lanthanum orthotellurate (P2_1)
functional: DFT (r2SCAN)
mean atomic volume: 15.5 Å³/atom

MnCoSn4 (I422)
functional: DFT (r2SCAN)
mean atomic volume: 19.5 Å³/atom

CoKO2 (P6_3/mmc)
functional: DFT (r2SCAN)
mean atomic volume: 11.0 Å³/atom
experiment: CoKO2 (P4/nmm): volume = 14.36 Å³/atom (diffraction)

Ba5O15Ta4 (P6_3mc)
functional: hybrid DFT (HSE06)
mean atomic volume: 14.6 Å³/atom
experiment: Ba5O15Ta4 (P-3m1): volume = 14.29 Å³/atom (298 K, diffraction)

AsSc3Te (Pnma)
functional: DFT (r2SCAN)
mean atomic volume: 22.1 Å³/atom

tungsten sulfoselenide (C2/m)
functional: r2SCAN+rVV10
mean atomic volume: 19.5 Å³/atom

RhSn10Ge4SbO32 (Fmm2)
functional: hybrid DFT (HSE06)
mean atomic volume: 11.2 Å³/atom

AlHf2O8Ta (P2)
functional: DFT (r2SCAN)
mean atomic volume: 11.1 Å³/atom